Computed values

According to r2SCAN, LaAl6 (space group Pm-3m) (remark: doubtful: the average over energy may be far from the value at the Fermi level itself, and can even change the other way) has an average DOS within approximately ±0.2 eV of the Fermi level of 2.275 states/eV per atom.

According to PBEsol, ZrP (space group P6₃/mmc, no. 194) (fixed ZrAs cell) (remark: without LO-TO splitting) has an ω_max(Γ) of 342 cm⁻¹.

At the PET-OMat-S (machine-learned potential) level, Ag3Mg5 (space group Amm2) (remark: without LO-TO splitting) shows an ω_max(Γ) of 257 cm⁻¹.

According to PBE, rocksalt InTe has an average DOS within approximately ±0.2 eV of the Fermi level of 0.507 states/eV per atom and a ⟨v_F⟩ of 9.169 10⁵ m/s.

At the r2SCAN level, GeSnO₄ (space group F4̄3m, no. 216) (remark: doubtful) shows a directional harmonic mean hole mass ⟨1/m_h*⟩⁻¹ of 2.623 m₀.

According to PBE+D3(BJ), WMoS₂Se₂ (space group P6̄m2, no. 187) (uniaxially strained by +1% along [11̄00]) (remark: doubtful) has a static relative permittivity of 13.3.

According to BLYP, Cu₅NiSn₂ (space group Pmm2, no. 25) has a theoretical energy band gap of 0.00 eV.

At the PBE level, alpha-ZrSi (space group Pnma) shows an average DOS within approximately ±0.4 eV of the Fermi level of 0.301 states/eV per atom.

According to PBEsol, CaAl₂HfO₆ (space group R32, no. 155) (at a pressure of 6 GPa) has a ΔV/V_0 of -2.854 %.

At the EAM (force field) level, TiMo₂AlCo₈ (space group P3m1, no. 156) shows a bulk modulus of 152 GPa.

According to PET-OMat-S (machine-learned potential), Cd₄CuGaO₆ (space group P2/m, no. 10) (at a pressure of 1.5 GPa) has a cell volume per atom of 12.7 Å3/atom.

According to HSE06@PBE, CsO₃Cl (space group Pmn2₁, no. 31) has a theoretical energy band gap of 6.97 eV.

At the PET-MAD-S 1.6 (machine-learned potential) level, HfMoN₂ (space group P6̄m2, no. 187) (-1% (0001) biaxial strain) shows a cell volume per atom of 10.4 Å3/atom.

According to HSE06@PBE, GaAl₄Sb₅ (space group Imm2, no. 44) has a theoretical direct band gap of 1.735 eV. As measured, Al0.8Ga0.2Sb (alloy, F-43m) has a band gap of 1.49 eV (300 K, cast ingot, p-type 8.6e17 to 2.8e18 cm-3, optical).

According to PBEsol, AlAsO₄ (space group I4̄, no. 82) has an elastic stiffness c33 of 46.13 GPa, an elastic stiffness c44 of 15.62 GPa, a ν_VRH of 0.181, a polycrystalline longitudinal elastic wave velocity v_l of 4.023 km/s, a speed of sound (shear waves, polycrystal) of 2.510 km/s and a θ_D from elastic constants of 323.2 K.

According to PBE, Ba₂RuSnO₆ (space group P4/mmm, no. 123) (remark: doubtful) has a spin polarization around the Fermi energy of -34.16 % and a largest local spin magnetic moment μ_spin of 1.385 μ_B.

At the LDA level, Zn2GeSiN4 (space group Pc) (-0.5% uniaxial strain along [001]) shows a directional harmonic mean hole mass ⟨1/m_h*⟩⁻¹ of 1.094 m₀.

At the HSE03 level, MgSnN₂ (space group P3m1, no. 156) ((0001) plane strained biaxially by -3%, remaining dimensions unchanged) shows a theoretical energy band gap of 0.72 eV. Experiment gives unstrained MgSnN2 (alloy, Fm-3m) a band gap of 2.3 eV.

At the Stillinger-Weber (force field) level, Cd₄ZnS₃Se₂ (space group R3m, no. 160) (+1.6% (0001) biaxial strain) shows an energy difference ΔE with respect to the unstrained lattice of 5.290 meV atom⁻¹ and a mean in-plane stress σ_∥ (positive = tensile) of 2.091 GPa.

At the GFN1-xTB (tight binding) level, CoNi₄Si₁₀ (space group I4/m, no. 87) (-2% (001) biaxial strain) shows an energy difference ΔE with respect to the unstrained lattice of 0.096 meV atom⁻¹ and a mean in-plane stress σ_∥ (positive = tensile) of 0.780 GPa.

According to PBEsol, Rb₂MgZnH₆ (space group Fm3̄m, no. 225) has a ΔH_f of -0.16 eV per atom.

According to PBE, BaCd₂P₂ (space group P3̄m1, no. 164) (-0.5% (112̄0) biaxial strain) has a lowest q = 0 optical phonon frequency ν_opt (minus sign if imaginary) of 67.83 cm⁻¹.

According to PBEsol, Cd₂BeS₂Se (space group P3m1, no. 156) has an elastic stiffness c13 of 46.54 GPa, an elastic stiffness c33 of 135.5 GPa and an elastic stiffness c44 of 15.43 GPa.

At the PBE level, a nanosheet of PdTa₂S₃Se₃ (uniaxially strained in-plane by +4.8%, normal to a shortest lattice vector) shows an average DOS within approximately ±0.2 eV of the Fermi level of 0.121 states/eV per atom, an energy difference ΔE with respect to the unstrained lattice of 18.97 meV atom⁻¹ and a 2D uniaxial stress σ (positive in tension) of 3.615 N/m.

At the WC level, FePdCo₂ (space group I4/mmm, no. 139) (-2.4% (001) biaxial strain) shows a magnetization M of 1.62 μ_B/atom.

According to PBEsol, Sr2TiTaO6 (space group P4/mmm) has a cell volume per atom of 12.5 Å3/atom.

According to PET-OMat-S (machine-learned potential), FePtNi₂ (space group R3̄m, no. 166) has a bulk modulus of 199 GPa.

According to PBEsol, HgCdS₂ (space group P6₃mc, no. 186) (fixed HgZnS₂ cell) has a mean nearest-neighbour (NN) spacing of 2.427 Å and a mean Cd-site bond distance (CN = 4) of 2.425 Å.

At the r2SCAN level, OII-HfO₂ (-2.25% (100) biaxial strain) shows a distance from oxygen to the furthest atom in its first coordination sphere of 2.295 Å and an out-of-plane strain normal to (100) of 1.760 %.

At the PBEsol level, a nanosheet of SnSiSSe₃ (fixed SnGeSSe₃ cell) (remark: without LO-TO splitting) shows an ω_max(Γ) of 413 cm⁻¹.

According to r2SCAN, Pt₂PdNiSi₄ (space group Pm, no. 6) (+2% (100) biaxial strain) has an average DOS within approximately ±0.2 eV of the Fermi level of 0.287 states/eV per atom.

According to r2SCAN, Ag5CuSn2 (space group Pm) (remark: doubtful: it includes the strain energy of another functional's geometry) has a ΔH_f of 0.06 eV per atom.